First-principles data

We ran PET-MAD-S 1.6 (machine-learned potential) on AlAg (No. 187) and found that its energy of formation is -0.02 eV per atom. We ran DFT (PBE) on sodium metatantalate (No. 148) and found that its energy of formation is -2.64 eV per atom. Experimentally, NaTaO3 (orthorhombic perovskite, Pnma) has a formation enthalpy of -1378 kJ/mol (powder, 298 K, oxide melt solution calorimetry with thermochemical cycle).